DFT results

chalcopyrite As2CdGe(110) surface, 12.6 Å film
functional: DFT (r2SCAN)
E_vac − E_VBM: 5.2 eV

moganite (O2Si), (001) slab, 3.4 Å film
functional: AM05
E_vac − E_VBM: 8.4 eV
experiment: O2Si (amorphous): ionisation energy 9.4 eV

ordered Hf0.5Ti0.5O2(001) surface (No. 12), 13.1 Å film
functional: DFT (PBE)
E_vac − E_VBM: 6.7 eV

SnGe (R-3m), (11-20) surface, 8.5 Å film, hydrogen-capped
functional: DFT (PBE)
E_vac − E_VBM: 4.4 eV

zinc-blende GaP(110) surface (No. 216), 9.6 Å film
functional: DFT (PBEsol)
E_vac − E_VBM: 5.3 eV
experiment: ionisation energy 6.01 eV ((110) face)

Br4Hf2N4TiZr (No. 42), freestanding sheet, 1 layer
functional: SCAN
remark: doubtful
E_vac − E_VBM: 6.7 eV

ZnSnO3 (C2/m), (001) surface, 5.9 Å film
functional: HSE06@PBE
E_vac − E_VBM: 9.0 eV

chalcopyrite AgGaSe2 (I-42d), (110) surface, 6.3 Å film
functional: vdW-DF-C09
E_vac − E_VBM: 5.8 eV

GeTe(001) surface (No. 62), 8.5 Å film
functional: DFT (PBE)
E_vac − E_VBM: 4.6 eV

CuPt-ordered InGaP2 (R3m), (11-20) surface, 4.1 Å film
functional: DFT (PBEsol)
E_vac − E_VBM: 5.6 eV

ordered Ge0.5Si0.5O2(100) surface (No. 31), 4.2 Å film
functional: HSE06@PBE
E_vac − E_VBM: 8.6 eV

B3 AlP(110) surface, 5.8 Å film
functional: DFT (PBEsol)
E_vac − E_VBM: 5.6 eV

cadmium antimonide CdSb2 (No. 33), (100) slab, 11.3 Å film
functional: DFT (PBE)
E_vac − E_VBM: 4.4 eV

YVO4 (I41/amd), (110) surface, 7.5 Å film
functional: LDA+U
E_vac − E_VBM: 7.6 eV

1T-HfSe2, freestanding sheet, 2 layers
functional: PBE0@PBE
E_vac − E_VBM: 6.3 eV

antifluorite Li2S(110) surface (No. 225), 4.0 Å film
functional: hybrid DFT (HSE06)
E_vac − E_VBM: 5.9 eV

orthorhombic SeSn (No. 62), freestanding sheet, 1 layer
functional: DFT-LDA
E_vac − E_VBM: 4.4 eV
experiment: SeSn (orthorhombic (GeS-type, Pnma)): ionisation energy 4.92 eV ((100) face, XPS secondary cut-off)

alpha-SSn(110) surface (No. 62), 7.6 Å film
functional: optB88-vdW
E_vac − E_VBM: 5.2 eV
experiment: SSn (Pnma): ionisation energy 4.71 eV (single crystal, 300 K, XPS)

orthorhombic InS(001) surface (No. 58), 3.9 Å film
functional: PBE+D4
E_vac − E_VBM: 5.5 eV

3R-MoS2 (R3m), sheet, 1 layer
functional: PBE+D3(BJ)
E_vac − E_VBM: 5.9 eV
experiment: MoS2 (2H monolayer, P63/mmc): ionisation energy 6.02 eV (monolayer, UPS)

TiSnS4 (Imma), (110) surface, 5.0 Å film
functional: hybrid DFT (HSE06)
E_vac − E_VBM: 6.6 eV

AsK2SbSn2(11-20) surface (No. 156), 8.7 Å film
functional: PBE0@PBE
E_vac − E_VBM: 3.1 eV

lutetium fluoride LuF3 (No. 164), (10-10) slab, 16.5 Å film
functional: DFT (PBEsol)
E_vac − E_VBM: 9.1 eV

ordered AlP0.5Sb0.5(11-20) surface (No. 156), 8.2 Å film
functional: r²SCAN+D3(BJ)
E_vac − E_VBM: 5.3 eV

zinc-blende AlAs (F-43m), (110) surface, 10.1 Å film
functional: PBE0@PBE
E_vac − E_VBM: 6.1 eV
experiment: AlAs (F-43m): ionisation energy 6 eV

Al2InNP2(11-20) surface (No. 156), 7.5 Å film
functional: PBEsol+D3(BJ)
E_vac − E_VBM: 5.3 eV

platinum sulfide PtS2 (No. 164), freestanding sheet, 1 layer
functional: DFT (PBE)
E_vac − E_VBM: 6.4 eV

ordered Cd0.8Hg0.2S(100) surface (No. 119), 6.3 Å film
functional: DFT (PBE)
E_vac − E_VBM: 5.8 eV

BiScSe2Te (R3m), sheet, 1 layer
functional: PBE+D3(BJ)
remark: doubtful
E_vac − E_VBM: 5.7 eV

InGaN2 (P3m1), (11-20) surface, 6.7 Å film
functional: HSE06@PBE
E_vac − E_VBM: 6.2 eV

TiSiC2 (R3m), (11-20) surface, 6.3 Å film
functional: DFT (PBEsol)
E_vac − E_VBM: 4.3 eV

beta-Ag2Te(001) surface, 15.2 Å film
functional: DFT (r2SCAN)
E_vac − E_VBM: 4.2 eV